First-principles data

## KBrF₄ [I4/mcm, #140]
HSE06 results
lattice parameter a: 6.261 angstrom
unit cell dimension c: 11.20 angstrom
measured: a = 6.17, c = 11.1 Å (powder neutron diffraction)

## InAlSe₂ [Cc, #9]
PBEsol results
lattice parameter a: 9.690 angstrom
b: 8.685 angstrom
unit cell dimension c: 6.434 angstrom
calculated density: 4.827 g/cm3
average nearest-neighbor distance: 2.538 angstrom
β (conventional cell): 130.4 °

## Pd7GaAs2 [I4/mmm]
r2SCAN results
lattice parameter a: 3.967 angstrom
unit cell dimension c: 20.17 angstrom

## Fe5Co4Pd [P4/m]
r2SCAN results
lattice parameter a: 6.443 angstrom
unit cell dimension c: 2.878 angstrom
calculated density: 8.638 g/cm3
average nearest-neighbor distance: 2.454 angstrom
shortest interatomic distance d_min: 2.432 angstrom